Relaxed structures from a DFT study of Ir on Ti's site in PbTiO3 (P4mm)

They can include metastable forms and reference structures, such as a clean host or a free molecule. Learned potentials proposed many of the starting structures, and made any amorphous part.

A periodic cell (IrO36Pb12Ti11, charge -1), relaxed in r2SCAN with forces of up to 0.27 eV/Å left:
60
Lattice="7.6846 -3.8423 4.4826 3.8423 7.6846 -4.4826 -3.8423 7.6846 4.4826" pbc="T T T"
Pb 3.792 7.619 -4.337
O 3.814 5.715 -2.769
Ti 5.784 5.735 -2.367
O 5.766 5.717 -0.589
O 1.876 9.631 -0.589
O 1.897 5.773 -0.545
O 1.901 1.898 -0.407
Pb 3.916 7.787 -0.002
Pb 3.941 11.409 -0.012
Pb -0.08 3.923 0.12
Pb 3.901 3.927 0.099
Pb 7.685 3.857 0.107
Pb -0.029 7.724 0.135
Pb -0.001 11.478 0.146
O 7.672 5.783 1.638
O 5.778 7.723 1.633
O 1.918 -0.107 1.715
O 5.792 -0.039 1.699
O -0.106 1.934 1.722
O 3.946 1.912 1.714
O 7.698 1.891 1.683
O 9.566 3.823 1.704
O 5.793 3.863 1.68
O 1.937 3.954 1.709
O -0.022 5.806 1.705
O 3.874 5.814 1.651
O 1.922 7.722 1.65
O 3.861 9.608 1.655
O 1.909 11.49 1.684
Ir 1.924 1.925 1.778
O -0.025 9.595 1.768
Ti 5.768 1.922 2.122
Ti 1.946 5.792 2.103
Ti 5.785 5.789 2.108
Ti 9.581 5.79 2.116
Ti 9.589 1.909 2.179
Ti 1.928 9.602 2.155
Ti 5.769 9.606 2.154
O 1.951 1.965 3.805
O 5.758 -1.965 3.911
O 5.793 1.923 3.902
O -1.959 5.748 3.916
O 1.945 5.817 3.886
O 5.797 5.806 3.864
O 1.966 9.583 3.915
O 5.79 9.6 3.911
Pb 3.74 0.11 4.467
Pb 3.745 3.745 4.485
Pb 0.069 7.588 4.594
Pb 3.877 7.628 4.627
O 3.828 1.946 6.13
O 1.932 3.822 6.131
O 5.725 0.044 6.156
O 5.751 3.865 6.239
O 0.027 5.715 6.156
O 3.854 5.741 6.233
O 5.746 7.646 6.259
Ti 5.744 1.931 6.641
Ti 1.929 5.739 6.64
Ti 5.733 5.734 6.757

A periodic cell (IrO36Pb12Ti11, charge +1, atomic moments summing to 1.8 μB), relaxed in r2SCAN with forces of up to 0.66 eV/Å left:
60
Lattice="7.6846 -3.8423 4.4826 3.8423 7.6846 -4.4826 -3.8423 7.6846 4.4826" pbc="T T T"
O 3.819 5.727 -2.776
Ti 5.77 5.75 -2.385
O 5.778 5.765 -0.623
O 1.903 9.624 -0.605
O 1.916 5.817 -0.541
O 1.915 1.916 -0.339
Pb 3.937 3.942 0.039
Pb 11.435 3.749 0.085
Pb 7.684 3.849 0.098
Pb -0.032 7.725 0.139
Pb 3.834 7.707 0.074
Pb 7.671 7.701 0.077
Pb 3.84 11.499 0.088
Pb -0.019 11.474 0.15
O 1.92 -0.054 1.613
O -0.055 1.928 1.621
O 3.9 1.915 1.592
O 1.929 3.9 1.602
O 3.863 5.799 1.638
O 5.777 -0.035 1.693
O 7.688 1.9 1.708
O 9.579 3.832 1.696
O 5.779 3.867 1.666
O -0.025 5.792 1.699
O 7.68 5.788 1.661
O 1.926 7.704 1.675
O 5.773 7.716 1.653
O 3.862 9.602 1.673
O 1.922 11.502 1.691
Ir 1.925 1.925 1.805
O -0.028 9.594 1.801
Ti 5.777 1.93 2.105
Ti 1.931 5.778 2.096
Ti 5.771 5.784 2.128
Ti 9.583 5.775 2.118
Ti 9.593 1.926 2.184
Ti 1.942 9.598 2.173
Ti 5.767 9.595 2.195
Ti -1.925 9.602 2.319
O 1.942 1.934 3.616
O 5.725 -1.933 3.925
O 5.755 1.942 3.869
O -1.94 5.706 3.938
O 1.956 5.762 3.861
O 5.761 5.77 3.886
O 1.981 9.585 3.927
O 5.774 9.579 3.955
Pb 7.581 0.113 4.544
Pb 0.12 7.582 4.535
Pb 3.87 3.866 4.616
Pb 3.879 7.644 4.632
O 5.734 0.032 6.141
O 0.018 5.72 6.132
O 3.827 1.935 6.169
O 1.927 3.817 6.17
O 5.745 3.874 6.263
O 3.866 5.734 6.256
O 5.742 7.641 6.295
Ti 5.743 1.922 6.665
Ti 1.922 5.741 6.653

A periodic cell (IrO36Pb12Ti11, charge +3, atomic moments summing to 1.8 μB), relaxed in r2SCAN with forces of up to 0.51 eV/Å left:
60
Lattice="7.6846 -3.8423 4.4826 3.8423 7.6846 -4.4826 -3.8423 7.6846 4.4826" pbc="T T T"
O 3.846 5.761 -2.791
Ti 5.774 5.707 -2.387
O 5.751 5.727 -0.62
O 1.895 9.619 -0.603
O 1.952 5.79 -0.537
O 1.923 1.929 -0.358
Pb 3.963 3.962 0.026
Pb 7.694 3.852 0.103
Pb -0.039 7.735 0.135
Pb 3.834 7.722 0.073
Pb 7.667 7.698 0.09
Pb -0.023 11.465 0.134
Pb 3.843 11.498 0.09
O 1.911 0.008 1.609
O 0.016 1.933 1.602
O 3.822 1.919 1.601
O 1.928 3.823 1.581
O 3.838 5.759 1.645
O 5.746 -0.003 1.683
O 7.701 1.919 1.729
O 5.743 3.845 1.679
O 9.624 3.852 1.692
O -0.004 5.75 1.699
O 7.668 5.774 1.689
O 1.927 7.701 1.703
O 5.752 7.703 1.669
O 3.853 9.605 1.682
O 1.923 11.507 1.701
Ir 1.921 1.919 1.777
O -0.021 9.593 1.797
Ti 5.829 1.926 2.1
Ti 1.928 5.823 2.099
Ti 5.745 5.784 2.143
Ti 9.538 5.767 2.125
Ti 9.628 1.918 2.187
Ti 1.938 9.605 2.187
Ti 5.761 9.596 2.197
Ti -1.916 9.611 2.311
O 1.919 1.901 3.605
O 5.73 -1.912 3.929
O 5.803 1.897 3.869
O -1.934 5.722 3.94
O 1.939 5.79 3.863
O 5.742 5.773 3.899
O 1.959 9.612 3.947
O 5.787 9.599 3.963
Pb 7.552 0.136 4.524
Pb 0.136 7.559 4.495
Pb 7.574 11.407 4.522
Pb 3.873 3.875 4.629
Pb 3.89 7.644 4.634
O 5.759 0.007 6.142
O 0.002 5.759 6.135
O 3.825 1.917 6.173
O 1.921 3.829 6.188
O 3.862 5.751 6.247
O 5.748 3.863 6.259
O 5.76 7.657 6.289
Ti 5.741 1.925 6.668
Ti 1.924 5.748 6.655

A periodic cell (IrO36Pb12Ti11, charge -3), relaxed in r2SCAN with forces of up to 0.16 eV/Å left:
60
Lattice="7.6846 -3.8423 4.4826 3.8423 7.6846 -4.4826 -3.8423 7.6846 4.4826" pbc="T T T"
Pb 3.838 7.687 -4.44
O 3.86 5.717 -2.841
Ti 5.757 5.771 -2.273
O 1.941 5.626 -0.693
O 2.006 9.612 -0.565
O 5.706 5.732 -0.489
Pb 0.086 7.629 0.03
Pb 0.04 11.566 0.029
Pb 0.047 3.787 0.091
Pb 7.693 3.855 0.122
Pb 3.956 7.812 0.113
Pb 7.591 7.761 0.132
O 5.671 9.58 0.121
Pb 3.905 11.446 0.125
Pb 3.732 3.81 0.202
O 0.009 9.606 1.523
O 7.702 1.92 1.601
O 5.792 0.027 1.659
O -0.051 1.916 1.739
O 5.79 3.83 1.709
O 9.591 3.841 1.682
O 0.052 5.789 1.653
O 7.692 5.765 1.675
O 1.916 7.718 1.7
O 1.909 11.524 1.668
O 3.854 5.787 1.769
O 1.887 -0.086 1.851
Ir 1.969 1.944 1.889
O 5.777 7.653 1.869
O 3.779 9.615 1.92
Ti 9.628 1.891 2.02
O 1.952 3.959 1.986
O 3.956 1.928 2.12
Ti 9.659 5.772 2.135
Ti 5.752 9.618 2.115
Ti 5.779 1.9 2.209
Ti 5.766 5.729 2.173
Ti 1.92 5.795 2.242
Ti 1.845 9.626 2.154
O -2.031 9.422 3.504
O -1.844 5.899 3.834
O 5.883 -1.847 3.87
O 5.809 5.701 3.932
O 1.698 9.639 3.923
O 5.97 1.802 3.988
O 1.812 5.869 4.014
O 5.846 9.696 3.965
Pb 3.654 3.675 4.491
Pb 3.783 7.729 4.512
Pb -0.174 7.78 4.617
O 5.784 3.783 5.925
O 3.788 5.769 5.951
O 5.757 7.686 5.978
O 5.779 0.017 6.184
O 3.891 1.926 6.236
O 1.924 3.897 6.271
Ti 5.715 5.714 6.272
O -0.009 5.761 6.258
Ti 5.819 1.937 6.542
Ti 1.912 5.817 6.577

A periodic cell (IrO36Pb12Ti11, charge -2, atomic moments summing to 0.9 μB), relaxed in r2SCAN with forces of up to 0.19 eV/Å left:
60
Lattice="7.6846 -3.8423 4.4826 3.8423 7.6846 -4.4826 -3.8423 7.6846 4.4826" pbc="T T T"
Pb 3.815 7.655 -4.379
O 3.83 5.713 -2.815
Ti 5.758 5.731 -2.315
O 1.877 1.882 -0.709
O 1.932 5.691 -0.598
O 1.92 9.612 -0.577
O 5.703 5.676 -0.536
Pb -0.022 3.843 0.132
Pb 7.682 3.84 0.114
Pb 0.026 7.682 0.085
Pb 3.938 7.803 0.061
Pb 7.586 7.791 0.06
Pb 3.922 11.421 0.055
Pb 0.007 11.529 0.07
Pb 3.829 3.876 0.179
O -0.003 9.61 1.637
O 5.796 -0.003 1.689
O -0.101 1.913 1.747
O 7.705 1.904 1.654
O 5.797 3.844 1.716
O 9.579 3.819 1.689
O 0.016 5.804 1.683
O 3.861 5.792 1.729
O 7.673 5.764 1.656
O 1.919 7.721 1.677
O 5.778 7.675 1.73
O 1.913 11.505 1.659
O 1.894 -0.114 1.801
O 3.817 9.612 1.754
Ir 1.919 1.92 1.938
O 3.944 1.915 1.943
O 1.93 3.956 1.877
Ti 9.61 1.896 2.122
Ti 9.597 5.774 2.13
Ti 1.886 9.614 2.15
Ti 5.764 9.619 2.075
Ti 5.77 1.91 2.185
Ti 1.928 5.797 2.181
Ti 5.775 5.761 2.155
O 5.83 -1.913 3.901
O -1.888 5.832 3.879
O 5.815 5.776 3.914
O 1.851 9.629 3.919
O 5.817 9.648 3.864
O 5.88 1.868 3.967
O 1.869 5.865 3.961
O 1.904 1.926 4.301
Pb 3.713 3.726 4.502
Pb -0.04 7.642 4.64
Pb 3.831 7.691 4.561
O 5.769 3.835 6.087
O 3.825 5.763 6.088
O 5.753 7.68 6.096
O 5.752 0.027 6.182
O 3.874 1.938 6.177
O 1.931 3.873 6.193
O 0.008 5.746 6.216
Ti 5.735 5.738 6.508
Ti 5.789 1.938 6.593
Ti 1.928 5.78 6.618

A periodic cell (IrO36Pb12Ti11, atomic moments summing to 0.9 μB), relaxed in r2SCAN with forces of up to 0.43 eV/Å left:
60
Lattice="7.6846 -3.8423 4.4826 3.8423 7.6846 -4.4826 -3.8423 7.6846 4.4826" pbc="T T T"
Pb 3.79 7.589 -4.37
O 3.82 5.71 -2.771
Ti 5.778 5.742 -2.359
O 5.776 5.735 -0.587
O 1.905 5.803 -0.559
O 1.91 9.629 -0.623
O 1.91 1.906 -0.374
Pb 3.881 7.75 0.038
Pb 7.62 7.743 0.028
Pb 3.897 3.95 0.068
Pb 7.682 3.854 0.096
Pb -0.027 7.727 0.138
Pb 3.886 11.464 0.054
Pb -0.003 11.473 0.153
O -0.054 1.937 1.64
O 3.901 1.911 1.617
O 5.78 7.716 1.649
O 1.921 -0.103 1.687
O 5.776 -0.036 1.699
O 7.684 1.9 1.694
O 9.584 3.83 1.687
O 5.777 3.866 1.668
O 1.929 3.951 1.67
O -0.025 5.81 1.699
O 3.867 5.815 1.651
O 7.682 5.782 1.651
O 1.921 7.72 1.662
O 3.865 9.602 1.67
O 1.92 11.486 1.684
Ir 1.926 1.927 1.804
O -0.031 9.594 1.786
Ti 5.769 1.928 2.099
Ti 1.938 5.788 2.115
Ti 5.776 5.784 2.121
Ti 9.587 5.785 2.096
Ti 9.591 1.919 2.167
Ti 1.936 9.597 2.177
Ti 5.77 9.597 2.183
Ti -1.94 9.589 2.297
O 1.948 1.94 3.714
O 5.742 -1.943 3.928
O 5.757 1.942 3.866
O -1.95 5.716 3.921
O 1.953 5.797 3.89
O 5.776 5.782 3.877
O 1.975 9.581 3.933
O 5.786 9.582 3.942
Pb 7.608 0.115 4.567
Pb 3.798 3.811 4.551
Pb 0.084 7.573 4.566
Pb 3.873 7.633 4.626
O 5.736 0.04 6.132
O 3.825 1.937 6.147
O 1.934 3.818 6.166
O 5.738 3.868 6.249
O 0.023 5.705 6.151
O 3.858 5.74 6.247
O 5.738 7.644 6.276
Ti 5.742 1.925 6.646
Ti 1.927 5.741 6.657

A periodic cell (IrO36Pb12Ti11, charge +2, atomic moments summing to 2.7 μB), relaxed in r2SCAN with forces of up to 0.43 eV/Å left:
60
Lattice="7.6846 -3.8423 4.4826 3.8423 7.6846 -4.4826 -3.8423 7.6846 4.4826" pbc="T T T"
O 3.84 5.753 -2.783
Ti 5.776 5.726 -2.387
O 5.771 5.751 -0.626
O 1.9 9.621 -0.6
O 1.932 5.81 -0.539
O 1.917 1.915 -0.351
Pb 3.946 3.952 0.008
Pb 7.688 3.848 0.097
Pb -0.037 7.728 0.134
Pb 3.833 7.709 0.08
Pb 7.669 7.693 0.089
Pb -0.021 11.472 0.14
Pb 3.843 11.501 0.092
O 1.917 -0.005 1.619
O -0.005 1.926 1.628
O 3.847 1.912 1.604
O 1.926 3.851 1.607
O 3.845 5.771 1.64
O 5.758 -0.014 1.69
O 7.694 1.913 1.723
O 9.611 3.846 1.694
O 5.751 3.852 1.667
O -0.012 5.764 1.695
O 7.672 5.774 1.681
O 1.924 7.7 1.689
O 5.761 7.705 1.668
O 3.858 9.604 1.679
O 1.922 11.507 1.699
Ir 1.925 1.927 1.79
O -0.025 9.594 1.797
Ti 5.801 1.932 2.106
Ti 1.927 5.802 2.098
Ti 5.755 5.78 2.139
Ti 9.559 5.771 2.127
Ti 9.61 1.927 2.187
Ti 1.941 9.599 2.182
Ti 5.765 9.594 2.198
Ti -1.92 9.605 2.313
O 1.938 1.934 3.616
O 5.729 -1.926 3.928
O 5.77 1.928 3.869
O -1.931 5.714 3.939
O 1.941 5.778 3.86
O 5.749 5.763 3.895
O 1.968 9.591 3.937
O 5.782 9.592 3.96
Pb 7.566 0.125 4.508
Pb 0.133 7.572 4.501
Pb 7.581 11.419 4.528
Pb 3.87 3.869 4.622
Pb 3.886 7.647 4.629
O 5.755 0.012 6.142
O 0.009 5.749 6.129
O 3.828 1.923 6.175
O 1.923 3.824 6.18
O 5.747 3.866 6.261
O 3.864 5.746 6.253
O 5.755 7.652 6.293
Ti 5.745 1.92 6.667
Ti 1.923 5.745 6.656

A periodic cell (IrO36Pb12Ti11, charge +5), relaxed in r2SCAN with forces of up to 0.54 eV/Å left:
60
Lattice="7.6846 -3.8423 4.4826 3.8423 7.6846 -4.4826 -3.8423 7.6846 4.4826" pbc="T T T"
O 3.855 5.772 -2.791
Ti 5.767 5.671 -2.39
Ti 1.949 5.752 -2.273
O 5.725 5.691 -0.62
O 1.885 9.623 -0.592
O 1.968 5.78 -0.514
O 1.919 1.915 -0.317
Pb 3.984 3.972 0.04
Pb 11.388 3.704 0.074
Pb 7.701 3.844 0.105
Pb -0.057 7.747 0.109
Pb 3.827 7.726 0.091
Pb 7.672 7.686 0.126
Pb -0.035 11.455 0.115
Pb 3.838 11.494 0.1
O 3.809 1.912 1.546
O 1.928 3.8 1.536
O 1.919 0.053 1.571
O 0.047 1.929 1.576
O 3.827 5.753 1.643
O 5.748 -0.01 1.682
Ir 1.932 1.931 1.746
O 7.714 1.919 1.733
O 5.732 3.835 1.682
O 9.638 3.852 1.706
O -0.008 5.744 1.683
O 7.659 5.767 1.701
O 1.933 7.706 1.686
O 5.75 7.701 1.692
O 3.853 9.612 1.682
O 1.928 11.504 1.697
O -0.026 9.588 1.799
Ti 5.863 1.921 2.098
Ti 9.518 5.765 2.137
Ti 1.91 5.859 2.079
Ti 5.73 5.78 2.163
Ti 1.931 9.6 2.189
Ti 5.769 9.606 2.2
Ti -1.911 9.609 2.319
O 1.947 1.948 3.539
O 5.752 -1.937 3.94
O 5.817 1.879 3.868
O 1.885 5.841 3.85
O 5.729 5.758 3.917
O -1.928 5.752 3.95
O 1.928 9.595 3.95
O 5.832 9.654 3.97
Pb 7.522 0.157 4.535
Pb 0.168 7.543 4.537
Pb 3.872 3.877 4.637
Pb 3.902 7.631 4.63
O 5.758 0 6.133
O -0.006 5.762 6.127
O 3.825 1.919 6.155
O 1.916 3.831 6.169
O 5.741 3.863 6.248
O 3.866 5.743 6.24
O 5.766 7.649 6.308
Ti 5.744 1.94 6.676
Ti 1.934 5.739 6.663

A periodic cell (IrO36Pb12Ti11, charge +4, atomic moments summing to 0.9 μB), relaxed in r2SCAN with forces of up to 0.55 eV/Å left:
60
Lattice="7.6846 -3.8423 4.4826 3.8423 7.6846 -4.4826 -3.8423 7.6846 4.4826" pbc="T T T"
O 3.856 5.764 -2.79
Ti 5.774 5.696 -2.386
O 5.749 5.724 -0.619
O 1.891 9.621 -0.612
O 1.954 5.787 -0.535
O 1.929 1.92 -0.337
Pb 3.961 3.98 0.02
Pb 7.694 3.845 0.1
Pb -0.045 7.744 0.127
Pb 3.824 7.721 0.083
Pb 7.666 7.694 0.107
Pb -0.022 11.455 0.13
Pb 3.84 11.489 0.1
O 1.932 0.019 1.59
O 0.045 1.939 1.583
O 3.793 1.906 1.577
O 1.92 3.829 1.574
O 3.828 5.763 1.649
O 5.742 -0.005 1.69
O 7.709 1.919 1.727
O 5.731 3.839 1.678
O 9.632 3.854 1.69
O -0.007 5.754 1.684
O 7.659 5.772 1.687
O 1.925 7.702 1.697
O 5.752 7.7 1.678
O 3.851 9.607 1.682
O 1.93 11.503 1.705
Ir 1.919 1.927 1.764
O -0.022 9.594 1.797
Ti 5.854 1.927 2.092
Ti 1.914 5.833 2.098
Ti 9.522 5.766 2.116
Ti 9.636 1.917 2.186
Ti 5.731 5.781 2.152
Ti 1.935 9.598 2.201
Ti 5.764 9.596 2.2
Ti -1.91 9.609 2.32
O 1.914 1.936 3.572
O 5.73 -1.929 3.939
O 5.814 1.899 3.861
O -1.915 5.735 3.943
O 1.905 5.82 3.868
O 5.737 5.767 3.907
O 1.947 9.589 3.961
O 5.8 9.613 3.967
Pb 7.548 0.159 4.53
Pb 0.151 7.542 4.534
Pb 7.577 11.385 4.521
Pb 3.87 3.878 4.633
Pb 3.9 7.638 4.628
O 5.759 0.003 6.127
O 0.004 5.749 6.125
O 3.827 1.916 6.172
O 1.92 3.827 6.184
O 5.744 3.864 6.256
O 3.865 5.749 6.25
O 5.764 7.654 6.301
Ti 5.746 1.932 6.669
Ti 1.932 5.741 6.666

A periodic cell (IrO36Pb12Ti11, charge -3), relaxed in r2SCAN with forces of up to 0.27 eV/Å left:
60
Lattice="7.6846 -3.8423 4.4826 3.8423 7.6846 -4.4826 -3.8423 7.6846 4.4826" pbc="T T T"
O 3.89 5.726 -2.898
O 5.749 7.551 -2.275
Ti 5.768 5.737 -2.228
O 1.988 5.591 -0.745
O 2.072 9.541 -0.579
O 5.699 5.527 -0.439
Pb 0.083 7.599 0.035
Pb 0.091 11.566 -0.016
Pb 0.1 3.771 0.082
Pb 7.655 3.84 0.116
Pb 3.79 3.885 0.092
Pb 3.968 7.799 0.073
O 5.661 9.675 0.112
Pb 3.904 11.493 0.136
Pb 7.656 7.727 0.151
O 0.037 9.577 1.44
O 7.709 1.868 1.611
O 9.61 3.814 1.643
O 5.757 0.019 1.653
O -0.031 1.869 1.695
O 0.066 5.747 1.67
O 7.7 5.727 1.69
O 3.87 5.753 1.744
O 1.935 7.661 1.666
O 1.907 11.471 1.652
O 5.816 3.785 1.762
O 1.964 3.882 1.762
O 5.79 7.637 1.835
Ir 1.987 1.833 1.923
O 3.789 9.578 1.944
Ti 9.635 1.873 1.964
Ti 9.688 5.751 2.125
Ti 1.846 9.583 2.122
Ti 5.736 9.583 2.075
Ti 1.946 5.732 2.19
Ti 5.774 5.691 2.171
O 3.96 1.901 2.254
Ti 5.775 1.882 2.273
O -1.832 9.775 3.481
O 5.813 -1.857 3.906
O 5.789 5.681 3.928
O -1.86 5.888 3.864
O 1.64 9.576 3.889
O 5.914 9.754 3.928
O 6.002 1.794 4.05
O 1.909 5.714 3.958
Pb 3.647 3.685 4.515
Pb 3.722 7.703 4.517
Pb 7.573 11.467 4.465
Pb -0.302 7.962 4.598
O 5.798 7.704 5.846
O 5.815 3.808 6.044
O 3.805 5.803 6.035
O 5.784 -0.009 6.231
O 3.913 1.908 6.223
Ti 5.74 5.759 6.247
O 1.95 3.911 6.3
O -0.017 5.723 6.257
Ti 5.829 1.933 6.569
Ti 1.885 5.814 6.607

A periodic cell (IrO69Pb23Ti22, charge -1), relaxed in r2SCAN:
115
Lattice="-11.5269 3.8423 0 0 -11.5269 4.4826 -3.8423 7.6846 8.9651" pbc="T T T"
Pb -0.064 -0.067 0.091
O -3.857 1.894 1.643
O -3.858 -1.959 1.654
O -9.609 -0.03 1.651
O -5.759 -0.024 1.664
O -1.961 -0.034 1.657
O -11.553 1.869 1.651
O -7.668 1.88 1.665
O -9.618 3.738 1.674
Ti -9.611 -1.928 2.143
Ti -5.769 -1.933 2.115
Ti -1.938 -1.943 2.116
Ti -9.611 1.909 2.111
Ti -5.756 1.905 2.133
Ti -1.932 1.916 2.118
O -9.602 5.776 3.787
O -5.746 -5.769 3.891
O -1.918 -5.782 3.873
O -9.612 -1.9 3.897
O -5.778 -1.941 3.876
O -1.935 -1.941 3.869
O -9.61 1.911 3.879
O -5.748 1.906 3.886
O -1.933 1.915 3.885
O -9.617 -5.772 4.044
Pb -11.44 3.937 4.465
Pb -7.783 3.946 4.466
Pb -7.631 -7.746 4.59
Pb -3.846 -7.682 4.579
Pb -11.593 -3.779 4.601
Pb -7.632 -3.769 4.607
Pb -3.834 -3.824 4.58
Pb -11.527 0.041 4.572
Pb -7.681 0.043 4.58
Pb -3.828 0.017 4.566
Pb -3.841 3.852 4.569
O -3.837 -5.74 6.136
O -1.933 -3.815 6.142
O -3.832 -1.886 6.14
O -9.612 0.025 6.137
O -5.749 0.023 6.14
O -11.521 1.94 6.128
O -7.693 1.934 6.146
O -3.841 1.935 6.139
O -13.439 3.862 6.117
O -9.607 3.86 6.113
O -5.762 3.858 6.13
O -11.515 5.768 6.112
O -7.702 5.771 6.119
O -13.443 7.679 6.135
O -5.733 -7.705 6.162
O -1.961 -7.662 6.166
O -11.635 -5.775 6.157
Ir -9.611 -5.764 6.232
O -7.586 -5.759 6.179
O -5.733 -3.805 6.164
O -9.607 -3.736 6.182
O -11.553 -1.88 6.157
O -7.664 -1.872 6.171
Ti -5.76 -5.75 6.61
Ti -1.936 -5.73 6.62
Ti -9.611 -1.904 6.609
Ti -5.744 -1.889 6.621
Ti -1.902 -1.885 6.579
Ti -9.611 1.933 6.587
Ti -5.777 1.95 6.58
Ti -13.446 5.765 6.575
Ti -9.614 5.76 6.611
Ti -5.768 5.765 6.568
O -9.63 1.936 8.35
O -5.768 1.931 8.343
O -13.438 1.954 8.341
O -13.439 5.741 8.339
O -5.769 5.761 8.333
O -13.435 9.558 8.349
O -5.75 -5.747 8.381
O -13.471 -1.871 8.378
O -9.619 -1.894 8.38
O -5.725 -1.883 8.379
O -9.624 5.744 8.364
Pb -11.436 -3.94 8.944
Pb -7.791 -3.943 8.94
Pb -7.693 -0.018 9.047
Pb -7.693 3.816 9.045
Pb -3.846 3.811 9.039
Pb -7.699 7.679 9.046
Pb -3.845 -3.826 9.08
Pb -11.553 0.001 9.074
Pb -3.834 -0.023 9.075
Pb -11.559 3.807 9.079
Pb -11.543 7.662 9.052
O -3.836 -5.754 10.629
O -9.614 -3.855 10.602
O -5.764 -3.843 10.624
O -11.528 -1.912 10.617
O -7.702 -1.915 10.617
O -9.621 0.005 10.63
O -5.768 -0.008 10.626
O -7.695 1.908 10.628
O -3.846 1.907 10.635
O -9.62 3.824 10.633
O -5.782 3.816 10.616
O -11.537 5.743 10.64
O -3.831 -1.919 10.698
O -13.45 0.02 10.698
O -11.556 1.92 10.705
O -13.454 3.817 10.703
Ti -13.431 -1.946 11.071
Ti -9.614 -1.928 11.054
Ti -5.796 -1.942 11.072
Ti -9.615 1.915 11.101
Ti -5.774 1.909 11.078
Ti -13.462 1.911 11.212
O -9.631 -1.928 12.818
O -5.811 -1.937 12.831

A periodic cell (IrO69Pb23Ti22, charge +1, atomic moments summing to 1.8 μB), relaxed in r2SCAN with forces of up to 0.18 eV/Å left:
115
Lattice="-11.5269 3.8423 0 0 -11.5269 4.4826 -3.8423 7.6846 8.9651" pbc="T T T"
Pb -0.088 -0.09 0.059
O -9.608 3.793 1.599
O -3.843 -1.939 1.689
O -9.605 -0.012 1.689
O -5.756 -0.004 1.695
O -1.937 -0.014 1.672
O -11.539 1.897 1.666
O -7.671 1.903 1.676
O -3.845 1.911 1.687
Ti -5.755 -1.919 2.139
Ti -1.924 -1.926 2.143
Ti -9.606 1.908 2.112
Ti -1.935 1.923 2.119
Ti -9.604 -1.921 2.17
Ti -5.759 1.919 2.151
O -9.6 5.762 3.615
O -5.719 -5.765 3.919
O -1.923 -5.761 3.898
O -9.608 -1.88 3.924
O -5.756 -1.918 3.902
O -1.914 -1.912 3.902
O -9.603 1.932 3.868
O -5.766 1.929 3.91
O -1.912 1.922 3.875
O -9.607 -5.763 4.123
Pb -7.586 -7.767 4.549
Pb -3.836 -7.676 4.596
Pb -3.818 -3.819 4.597
Pb -11.617 -3.745 4.557
Pb -7.591 -3.743 4.558
Pb -11.53 0.038 4.59
Pb -7.676 0.031 4.597
Pb -3.837 0.01 4.59
Pb -11.538 3.839 4.578
Pb -7.677 3.834 4.581
Pb -3.84 3.845 4.588
O -11.578 -5.765 6.087
O -7.626 -5.757 6.089
O -9.604 -3.782 6.096
O -9.602 3.867 6.149
O -11.508 5.768 6.149
O -7.705 5.771 6.15
O -5.74 -7.693 6.166
O -1.938 -7.662 6.175
O -3.833 -5.742 6.179
O -5.742 -3.814 6.17
O -1.922 -3.822 6.181
O -11.538 -1.89 6.166
O -7.666 -1.888 6.175
O -3.831 -1.89 6.18
O -9.607 0.025 6.173
O -5.751 0.016 6.177
O -11.523 1.946 6.157
O -7.685 1.941 6.173
O -3.831 1.935 6.176
O -5.769 3.847 6.152
O -13.432 3.853 6.152
O -13.434 7.681 6.158
Ir -9.6 -5.757 6.278
Ti -5.742 -5.749 6.609
Ti -1.92 -5.737 6.644
Ti -9.604 -1.894 6.609
Ti -5.745 -1.9 6.644
Ti -1.916 -1.906 6.633
Ti -9.611 1.94 6.629
Ti -5.754 1.925 6.628
Ti -13.437 5.758 6.626
Ti -5.776 5.762 6.6
Ti -9.61 5.76 6.673
O -5.767 -5.748 8.366
O -13.441 -1.898 8.406
O -9.607 -1.915 8.366
O -5.744 -1.915 8.405
O -13.44 1.935 8.391
O -9.627 1.936 8.388
O -5.755 1.919 8.387
O -13.436 5.742 8.385
O -9.615 5.75 8.427
O -5.773 5.761 8.36
O -13.443 9.56 8.382
Pb -11.539 -3.835 9.063
Pb -7.673 -3.827 9.057
Pb -3.819 -3.821 9.104
Pb -11.542 0.023 9.103
Pb -7.687 0.005 9.069
Pb -3.821 -0.016 9.11
Pb -11.549 3.817 9.119
Pb -7.685 3.833 9.08
Pb -3.845 3.815 9.071
Pb -11.53 7.66 9.081
Pb -7.701 7.682 9.077
O -9.607 -3.862 10.63
O -5.767 -3.838 10.64
O -11.528 -1.924 10.639
O -7.687 -1.927 10.63
O -3.842 -5.758 10.657
O -3.815 -1.925 10.742
O -13.444 0.027 10.741
O -9.61 -0.002 10.659
O -5.762 -0.004 10.66
O -11.555 1.917 10.749
O -7.686 1.913 10.653
O -3.838 1.911 10.668
O -9.611 3.833 10.674
O -5.768 3.834 10.652
O -11.53 5.753 10.677
O -13.449 3.81 10.752
Ti -13.448 -1.927 11.11
Ti -9.604 -1.935 11.082
Ti -5.769 -1.919 11.112
Ti -9.599 1.919 11.129
Ti -5.769 1.926 11.101
Ti -13.449 1.919 11.267
O -9.607 -1.933 12.843
O -5.807 -1.926 12.867
